Computed values

HSE06 gives Ga3Al4SbAs6 (C2) a volume of 23.7 A^3/atom.

r²SCAN gives PbCe2ThGe4O16 (C222) a volume of 13.5 A^3/atom.

r²SCAN+U predicts that cubic CeP2O7 has a volume of 17.3 A^3/atom.

r²SCAN+D4 gives Nd(NH2SO3)3·2H2O (P-1, No. 2) a volume of 10.1 A^3/atom.

r²SCAN+U gives Ac4Cu3WO12 (R-3c) a volume of 13.2 A^3/atom.

r²SCAN gives diopside (CaMgSi2O6) (C2/c, No. 15) a volume of 11.0 A^3/atom. Experiment gives it a volume of 10.97 Å³/atom (diffraction).

r²SCAN predicts that CsTi24O6N21 (Cm, No. 8) has a volume of 10.8 A^3/atom.

r²SCAN+rVV10 gives Nb3O7 (P21/m, No. 11) a volume of 12.7 A^3/atom.